Ti2PtAu in P4/mmm
functional: MACE-MPA-0 (machine-learned potential)
volume: 16 Å³/atom

NbCdGa2 in P4/mmm
functional: MS-PBEl
formation energy: -0.1 eV/atom

cubic BN in F$\bar{4}$3m, #216, biaxial ε$_∥$ = -0.5%, (111) plane
functional: PET-OMAD-S (machine-learned potential)
energy relative to the unstrained cell: 0.926 meV/atom
mean in-plane stress, positive in tension: -5.049 GPa

Au4S4I3Br in P1
functional: optB88-vdW
volume: 29 Å³/atom

rhombohedral ordered AlP$_{0.6}$Sb$_{0.4}$ in R3m, #160
functional: DFT-PBEsol
bulk modulus: 70 GPa

monoclinic barium technetium hydride (Ba$_2$TcH$_7$) in Cm, #8
functional: DFT (r2SCAN)
remark: without LO-TO splitting
highest zone-center phonon frequency: 1939 cm-1

rhombohedral CdInSbTe in R3m, #160
functional: DFT (r2SCAN)
lattice constant a: 4.631 Å
lattice constant c: 22.80 Å
density: 5.606 g/cm³
mean distance to the nearest neighbour: 2.824 Å

orthorhombic yttrium scandium indium nitride (YSc$_3$InN$_5$) in Imm2, #44
functional: DFT-PBEsol
volume: 12 Å³/atom

CoNiCuAl3 in P3m1
functional: hybrid DFT (HSE06)
density of states within about 0.2 eV of the Fermi level: 0.270 states/eV per atom

monoclinic magnesium phosphide (MgP$_4$) in P2$_1$/c, #14
functional: DFT-PBEsol
volume: 19 Å³/atom
experiment: volume = 19.46 Å³/atom (diffraction)

tetragonal Cu$_2$LaLuO$_2$Se$_2$ in P4mm, #99, uniaxial strain ∥ [100]: -0.8%
functional: DFT (r2SCAN)
lowest optical phonon at the zone centre (negative if imaginary): 48.37 cm⁻¹
mean electronic relative permittivity: 7.307
long-wavelength refractive index (mean over directions): 2.703

tetragonal palladium platinum nickel germanide (PdPtNi$_2$Ge$_2$) in P4mm, #99
functional: DFT-PBEsol
bulk modulus: 199 GPa

triclinic SSe in P1, #1, biaxial ε$_∥$ = +1.5%, (010) plane
functional: HSEsol
theoretical band gap: 2.5 eV

Ag3Al5 in Amm2
functional: hybrid DFT (HSE06)
formation energy: 0.0 eV/atom

orthorhombic Hf-Zr-In compound Hf$_2$ZrIn$_3$ in Cmmm, #65
functional: DFT (r2SCAN)
density of states within about 0.2 eV of the Fermi level: 0.552 states/eV per atom

antifluorite Mg2Sn in Fm-3m
functional: PET-OMAD-S (machine-learned potential)
Poisson's ratio (Hill average): 0.292
longitudinal speed of sound in a polycrystal: 4.533 km/s
transverse speed of sound in a polycrystal: 2.455 km/s
elastic Debye temperature: 277.1 K
experiment: Debye temperature = 240 K

Pb2SnSTe2 in P3m1, +0.8% biaxial strain in the (0001) plane
functional: DFT (r2SCAN)
volume: 32 Å³/atom

tetragonal Sc-Au-Ag compound ScAuAg in I4mm, #107
functional: HISS
volume: 19 Å³/atom

rhombohedral V-Sn compound VSn in R$\bar{3}$m, #166
functional: vdW-DF3-opt2
formation energy: 0.3 eV/atom

rocksalt CdO
functional: DFT (r2SCAN)
remark: without LO-TO splitting
highest zone-center phonon frequency: 270 cm-1
experiment: highest zone-centre phonon = 262 cm⁻¹ (rocksalt, infrared measurements)

BaYSe2F in P4/mmm, -3% biaxial strain in the (001) plane
functional: DFT (r2SCAN)
static dielectric constant: 22

Nb5W in Cmmm
functional: DFT (r2SCAN)
remark: without LO-TO splitting
highest zone-center phonon frequency: 228 cm-1

orthorhombic tungsten zirconium oxide (WZrO$_4$) in Imm2, #44
functional: PBEsol+U
density of states within about 0.2 eV of the Fermi level: 0.639 states/eV per atom

orthorhombic titanium silicide (TiSi) in Cmcm, #63
functional: PET-MAD-S 1.6 (machine-learned potential)
formation energy: -0.8 eV/atom
experiment: TiSi (Pnma): formation enthalpy = -39.2 kcal/mol (298 K)

tetragonal Hf$_3$O$_8$Si in I$\bar{4}$2m, #121, in the Hf$_3$GeO$_8$ lattice
functional: DD-RSH-CAM
theoretical band gap: 7.4 eV

antiperovskite Co$_4$N, biaxial ε$_∥$ = -1.5%, (111) plane
functional: DFT (r2SCAN)
lattice constant a: 3.691 Å
density: 8.252 g/cm³
mean distance to the nearest neighbour: 1.992 Å
shortest distance from Co to its first shell of neighbours: 1.846 Å
longest distance from Co to its first shell of neighbours: 2.640 Å
strain normal to the (111) plane: 1.910 %
experiment: unstrained Co4N (Pm-3m): a = 3.738 Å

monoclinic cesium magnesium arsenide (CsMgAs) in C2/m, #12
functional: hybrid DFT (HSE06)
theoretical smallest direct gap: 1.222 eV

tetragonal CsHSe in I4mm, #107
functional: rev-vdW-DF2
volume: 36 Å³/atom

monoclinic AsSi in C2/m, #12, 1.5 GPa
functional: rVV10
volume: 22 Å³/atom

rhombohedral rubidium thallium barium bromide (RbTlBa$_2$Br$_6$) in R3, #146
functional: DFT-PBEsol
formation energy: -1.9 eV/atom

tetragonal Y-V-Ga compound YV$_2$Ga$_2$ in I4/mmm, #139
functional: r²SCAN+SOC
density of states within about 0.2 eV of the Fermi level: 0.902 states/eV per atom

SnSi3CGe3 in P3m1
functional: SevenNet-0 (machine-learned potential)
elastic constant C44: 31.93 GPa
Poisson's ratio (Hill average): 0.319
Vickers hardness (empirical estimate): 4.873 GPa
longitudinal speed of sound in a polycrystal: 5.248 km/s
transverse speed of sound in a polycrystal: 2.706 km/s
elastic Debye temperature: 330.2 K